{"formula": "Au3Ag3Sn2", "sg": "#6", "xc": "TPSS", "electronic density of states at the Fermi level N(E_F) [states/eV per atom]": 0.305}
{"formula": "ordered GaP0.5As0.5", "sg": "#156", "xc": "GFN1-xTB (tight binding)", "volume [A^3/atom]": 23.2}
{"formula": "Pb2TiSnO6", "sg": "#25", "xc": "HSEsol", "calculated bandgap [eV]": 3.02}
{"formula": "ThPb", "sg": "#141", "xc": "BLYP", "volume [A^3/atom]": 33.3, "measured": "volume 29.15 Å³/atom (diffraction)"}
{"formula": "rock-salt strontium telluride", "case": "-3.6% (111) biaxial strain, out-of-plane dimension fixed", "xc": "DFT (PBE)", "calculated bandgap [eV]": 1.37, "measured": "unstrained SrTe (Fm-3m): smallest direct gap 3.6 eV (optical spectroscopy)"}
{"formula": "InGaAlN3", "sg": "#9", "case": "biaxially strained by +1.2% in the (100) plane", "xc": "DFT (PBEsol)", "volume [A^3/atom]": 12.4}
{"formula": "beta-lead dioxide", "case": "ε_[001] = -3%, uniaxial", "xc": "DFT (PBEsol)", "calculated bandgap [eV]": 0.00, "measured": "unstrained PbO2 (β, P42/mnm): optical gap 1.7 eV"}
{"formula": "rutile germanium dioxide", "xc": "PBE0", "calculated bandgap [eV]": 3.81, "measured": "band gap 4.6 eV (rutile)"}
{"formula": "cubic Na3SbSe4", "sg": "I-43m", "xc": "DFT (PBEsol)", "formation energy per atom [eV per atom]": -0.70}
{"formula": "BaCaZr2O6", "sg": "#44", "xc": "DFT (PBEsol)", "remark": "doubtful", "reciprocal of the direction-averaged inverse hole effective mass [m_e]": 2.401}
{"formula": "AuGa3", "sg": "#223", "xc": "PET-OMat-S (machine-learned potential)", "volume [A^3/atom]": 18.8}
{"formula": "In2SiO5", "sg": "#62", "xc": "DFT-LDA", "reciprocal of the direction-averaged inverse hole effective mass [m_e]": 3.810}
{"formula": "calcium sulfate (CaSO4)", "sg": "#216", "xc": "DFT (PBE)", "volume [A^3/atom]": 25.9, "measured": "CaSO4 (Cmcm): volume 12.76 Å³/atom (diffraction)"}
{"formula": "Sc2GaN3", "sg": "P-3m1", "case": "-2.25% biaxial strain in the (0001) plane, other dimensions held", "xc": "MACE-MPA-0 (machine-learned potential)", "minimum optical phonon frequency ω_min at the Γ point (imaginary modes negative) [1/cm]": 121.5}
{"formula": "Ti3AlC2", "sg": "P63/mmc", "case": "-0.75% biaxial strain in the (0001) plane", "xc": "PET-OMat-S (machine-learned potential)", "volume [A^3/atom]": 12.6}
{"formula": "wurtzite boron phosphide", "sg": "#186", "xc": "r2SCAN meta-GGA", "minimum optical phonon frequency ω_min at the Γ point (imaginary modes negative) [1/cm]": 224.0}